Within DFT-r2SCAN, Mn1 O4 Zr1 (space group P2_1/c, no. 14) (on the lattice of TiMnO4) is found to have a mean electron mass of 0.60 electron masses. C10H10Br2O2 (space group Cc, no. 9) was studied in rVV10, where its volume equals 10.8 Å³ per atom. Experimentally, it has a volume of 11.84 Å³/atom (295 K, diffraction). CsCl-type PdAl was studied in DFT-PBEsol, where its volume equals 14.1 Å³ per atom. Within HSE06+D3, ordered In0.125Ga0.875Te0.375Se0.625 (space group P3m1, no. 156) is found to have a volume of 27.7 Å³ per atom. ordered Ga1.75Al0.25NP (space group P3m1, no. 156) was studied in DFT-r2SCAN, where its density equals 4.620 g/cm³, its mean distance to the nearest neighbour equals 2.085 Å, its lattice constant a equals 3.524 Å, its lattice constant c equals 23.23 Å and its mean distance from the Ga site to its first shell of neighbours equals 2.108 Å. Within DFT-PBEsol, Co1 Hf1 Nb1 Si2 (space group C2/m, no. 12) is found to have a density of states within about 0.2 eV of the Fermi level of 0.588 states/eV per atom. Cr2Se2ClI (space group Pmm2) (+3% biaxial strain in the (001) plane, other dimensions held) was studied in r2SCAN+rVV10, where its net moment equals 1.00 μB per atom. Nb3Co2PdSi3 (space group P3m1) was studied in DFT-r2SCAN, where its volume equals 15.9 Å³ per atom.